First-principles data

Within DFT (PBEsol), NiAg₂In [P3m1] is found to have a DOS near E_F (about ±0.2 eV) of 0.531 states/eV per atom and a mean carrier speed at the Fermi energy of 5.470 10⁵ m/s. PbAl₂SnO₆ [R32] (P = 7.5 GPa) was studied in DFT (PBEsol), where its mean atomic volume equals 10.2 Å3/atom. Al₂NP [R3m] was studied in PET-OMat-S (machine-learned potential), where its C44 equals 55.06 GPa. Within DFT (PBE), Ti2SiGeN4O2 [P1] (+1% biaxial strain in the (001) plane) (remark: doubtful) is found to have an electron band mass of 2.85 mₑ. Th₂Sn₃Bi₃ [R3̄m] was studied in DFT (PBEsol) (remark: doubtful), where its DOS near E_F (about ±0.2 eV) equals 0.673 states/eV per atom. Experimentally, unstrained AgAlTe2 (I-42d) has a volume of 29.31 Å³/atom (diffraction). Within SevenNet-l3i5+D3(BJ) (machine-learned potential), AgAlTe₂ (silver aluminium telluride) [I4̄2d] (+2.25% equibiaxial strain in (001)) is found to have a mean atomic volume of 30.4 Å3/atom. ScLuO3 [P3m1] (-3% uniaxial strain along [1-100], other dimensions held) was studied in DFT (PBEsol), where its calculated energy band gap equals 3.77 eV. corundum-type indium(III) oxide (+3% equibiaxial strain in (0001)) was studied in DFT (PBEsol) (remark: doubtful), where its harmonic mean of the directional hole effective masses equals 2.405 mₑ and its strain energy equals 20.89 meV/atom. Within DFT (PBE), PdIr₂GeSi₂ [P4mm] (P = 4 GPa) is found to have a DOS near E_F (about ±0.4 eV) of 0.495 states/eV per atom. In experiments on BeI2 (Ibam), a = 6.025, b = 11.316, c = 6.035 Å (diffraction, on the paper's own axes) and the density is 4.325 g/cm³ (orthorhombic, 298 K). α-BeI2 [Ibam] was studied in PBE+D3(BJ), where its unit-cell parameter a equals 5.942 Å, its unit cell dimension b equals 11.27 Å, its unit-cell parameter c equals 5.977 Å, its density equals 4.361 g cm⁻³, its mean NN distance equals 2.418 Å and its d_min(I–first shell) equals 2.418 Å. Experimentally, RuS2 (Pa-3) has a density of 6.14 g/cm³ (C2 type) and a = 5.58 Å (pyrite). laurite (ruthenium disulphide) was studied in DFT (PBEsol), where its density equals 6.317 g cm⁻³, its mean NN distance equals 2.242 Å, its unit-cell parameter a equals 5.580 Å and its mean distance between the ruthenium site and the 6 closest atoms equals 2.335 Å. K2V2Sb2O7 [P-3m1] was studied in r2SCAN meta-GGA, where its magnetization M equals 0.00 Bohr magnetons per atom.